Simulation summary

Task: estimate the HSE06@PBE result for 1T-hafnium disulfide [P-3m1].
Answer: calculated energy band gap 1.95 eV
When it is measured, the band gap is 2.0 eV (1T layered).

Task: estimate the HSE06@PBE result for zinc-blende boron phosphide.
Answer: calculated energy band gap 1.96 eV
Experimentally, it has a band gap of 2.0 eV (298 K).

Q: What does HSE06@PBE give for the (0 0 1) surface plane of Ge2Si [C2/c] (6.5-Å-thick slab passivated with hydrogen)?
A: The calculated energy band gap is 1.82 eV.

Task: estimate the LAK result for a nanosheet of ZrSnN2Cl2 [C2/m] (2 ML).
Answer: calculated energy band gap 1.93 eV

Q: What does r2SCANh give for In3GaAlPAs4 [Cm]?
A: The calculated energy band gap is 1.19 eV.

Task: estimate the DFT-HSE06 result for germanium-I.
Answer: calculated energy band gap 0.28 eV

Task: estimate the DFT-PBE result for the (11-20) surface plane of HfSiC2 [P3m1] (film thickness 6.7 Å).
Answer: calculated energy band gap 1.01 eV

Task: estimate the DFT-PBE result for MgCd3Se2S2 [Pm].
Answer: calculated energy band gap 0.96 eV